First-principles data

Task: estimate the PBEsol result for Al2Cd3Se6 (space group R3).
Answer: average ε∞ 6.556 and long-wavelength refractive index n∞ averaged over polarisation directions 2.560

Q: What does MS0 give for TaN (space group Pm-3m)?
A: The volume is 12.5 Å³ per atom.
In the lab, TaN (P6/mmm) shows a volume of 11.28 Å³/atom (diffraction).

Task: estimate the HSE12s+SOC result for Ag2Rh3Sb (space group P-3m1).
Answer: volume 15.6 Å³ per atom

Task: estimate the r2SCAN result for AuPd4La (space group Cmmm).
Answer: DOS within ~0.2 eV of EF 0.468 states/eV per atom, polarization-averaged intraband plasma energy 4.057 eV and direction-averaged ρλ 16.78 10⁻¹⁶ Ω m²

Q: What does r2SCAN give for ScPO3 (space group R3m) (remark: doubtful: two programs disagree under PBEsol)?
A: The theoretical VBM–CBM gap is 3.91 eV.

Task: estimate the AM05 result for PbGeSi3 (space group R3m) (in the unit cell of SnGeSi3).
Answer: DOS within ~0.2 eV of EF 0.126 states/eV per atom

Task: estimate the PBEsol result for In2Al2AsSb3 (space group P-4m2).
Answer: volume 30.2 Å³ per atom

Q: What does HSE06 give for AuNiPt8 (space group P4/m) (remark: doubtful)?
A: The G_VRH is 74.70 GPa, the Hill-averaged Young's modulus is 202.8 GPa, the highest phonon frequency at q = 0 for the cell used in the calculation is 198.4 cm-1, the energy of mixing ΔE_mix (reference states: Pt4Au and Pt4Ni, both in space group I4/m) is -35.34 meV/atom, the ν (Hill average) is 0.357 and the aggregate compressional wave velocity VP is 4.117 km s⁻¹.

Task: estimate the SevenNet-l3i5 (machine-learned potential) result for CuSr2O2F2 (space group I4/mmm).
Answer: wavenumber of the lowest-lying optical phonon at the Brillouin zone centre (negative if imaginary) 19.64 cm-1

Task: estimate the r2SCAN result for RhWV2 (space group P4/mmm) (in the unit cell of Ti2WRh).
Answer: DOS within ~0.2 eV of EF 1.194 states/eV per atom, average Fermi velocity 2.186 10⁵ m/s, polarization-averaged intraband plasma energy 3.908 eV, intraband plasma energy for polarisation parallel to the basal plane 4.080 eV, direction-averaged ρλ 9.132 10⁻¹⁶ Ω m² and resistivity–mean free path product in the basal plane 8.386 10⁻¹⁶ Ω m²

Task: estimate the DD-RSH-CAM result for K5AuO2S (space group P4/mmm).
Answer: theoretical Eg (direct) 4.678 eV

Q: What does rVV10 give for SnTiS2Se2 (space group P1) (remark: doubtful: it relaxed to a cell whose proportions differ from the given one's by over 8%)?
A: The DOS within ~0.4 eV of EF is 0.345 states/eV per atom and the highest phonon frequency at q = 0 for the cell used in the calculation is 317.4 cm-1.

Q: What does PBEsol give for Cu5ZnAl2 (space group Cmmm)?
A: The bulk elastic modulus is 143 GPa.

Task: estimate the r²SCAN+D3(BJ) result for ordered InSe0.5S0.5 (space group Cm).
Answer: lattice parameter a 11.61 Å, b-axis lattice constant 4.024 Å, volumetric mass density 5.567 g/cc, ⟨dNN⟩ 2.591 Å, angle β between the conventional lattice vectors a and c 110.4 deg and shortest Se nearest-neighbour distance 2.666 Å

Task: estimate the LDA result for Cu3AuZn4 (space group P4/mmm).
Answer: volume 12.5 Å³ per atom

Task: estimate the r²SCAN+D3(BJ) result for MoVS2Se2 (space group P3m1).
Answer: net spin moment 0.16 μB per atom